Simulation summary

1. scheelite-type BaMoO4 (space group I41/a), (001) plane strained biaxially by -3%: DFT-PBEsol volume 16.0 Å3/atom; vs experiment: unstrained BaMoO4 (I41/a): volume = 16.67 Å³/atom (298 K, diffraction)
2. V6MoMn (space group Cmmm): DFT-PBEsol volume 12.8 Å3/atom
3. monoclinic ZrMoWO8 (space group Cm), under 3 GPa: DFT-PBEsol volume 13.4 Å3/atom
4. rhombohedral Mn2Co3GaS8 (space group R-3m): DFT-PBEsol (remark: not the ground state) volume 15.8 Å3/atom
5. Cd4Cu2S5O (space group C2/m), at 10 GPa: MACE-MPA-0 (machine-learned potential) volume 16.5 Å3/atom
6. hexagonal MnFe3 (space group P63/mmc): DFT-PBEsol (remark: doubtful) volume 10.0 Å3/atom
7. rhombohedral SrMg2Au2In2 (space group R-3m): DFT-HSE06 volume 24.5 Å3/atom
8. SrMoS4 (space group I41/amd), +4.5% biaxial strain in the (001) plane: PET-OMat-S+D3(BJ) (machine-learned potential) volume 30.1 Å3/atom
9. tetragonal Hf4Fe3Ir (space group P4/mmm): DFT-HSE06 (remark: doubtful) volume 17.3 Å3/atom
10. TaOsAgO6 (space group P312), +2% biaxial strain in the (0001) plane: DFT-PBEsol volume 12.6 Å3/atom
11. tetragonal MnGaGe (space group P4/nmm), AFM, alternating (001) planes: DFT-PBEsol volume 14.6 Å3/atom
12. CaLaIn4 (space group F-43m): mBEEF volume 27.1 Å3/atom
13. WO3 (space group P21/c): DFT-PBEsol volume 13.6 Å3/atom; vs experiment: WO3 (P4/nmm): volume = 13.83 Å³/atom (diffraction)
14. monoclinic Mg2LaTaO6 (space group C2/m): DFT-r2SCAN volume 13.4 Å3/atom
15. triclinic V9Se8 (space group P1): PET-OMAD-S (machine-learned potential) volume 16.2 Å3/atom
16. Ni2V2Se3S3 (space group Pm): DFT-PBEsol volume 15.8 Å3/atom
17. tetragonal MgLa2CoCu (space group P4/mmm): DFT-r2SCAN volume 26.0 Å3/atom
18. Mn4FeGa (space group C2/m): DFT-PBEsol (remark: doubtful) volume 11.3 Å3/atom
19. Fe3Ni2 (space group R-3m): DFT-r2SCAN volume 11.4 Å3/atom
20. tetragonal XeF4 (space group I4/m), under 8 GPa: PET-OMAD-S+D3(BJ) (machine-learned potential) volume 12.5 Å3/atom
21. rhombohedral Sc2BiS (space group R-3m): vdW-DF3-opt1 volume 21.2 Å3/atom
22. tetragonal V2Pb (space group I4/mmm): PET-OMat-S (machine-learned potential) volume 17.0 Å3/atom
23. Ag3CuSe2 (space group R32): DFT-r2SCAN volume 21.2 Å3/atom
24. Cu7Ag2 (space group P-31m): MACE-MPA-0 (machine-learned potential) volume 13.5 Å3/atom
25. rhombohedral AuCuBr6 (space group R-3), (0001) plane strained biaxially by -1%: DFT-PBEsol volume 25.9 Å3/atom
26. B2 IrAl (space group Pm-3m), at 8 GPa: vdW-DF-cx volume 13.2 Å3/atom
27. orthorhombic VCr5RhNi (space group Pmm2): DFT-PBEsol volume 11.7 Å3/atom
28. delta-VPO5, uniaxially strained by +1% along [001]: DFT-r2SCAN volume 12.8 Å3/atom; vs experiment: unstrained VPO5 (Pnma): volume = 11.87 Å³/atom (diffraction)
29. hexagonal ordered Ba0.5Sr0.5PtSi (space group P-6m2): DFT-r2SCAN volume 24.4 Å3/atom
30. Sr2ZrPbO6 (space group Pmna): DFT-r2SCAN volume 14.3 Å3/atom
31. trigonal Fe6BN2 (space group P-31m), under 15 GPa: SOGGA volume 8.7 Å3/atom
32. orthorhombic LaFeSn2 (space group Cmcm): MACE-MPA-0 (machine-learned potential) volume 24.6 Å3/atom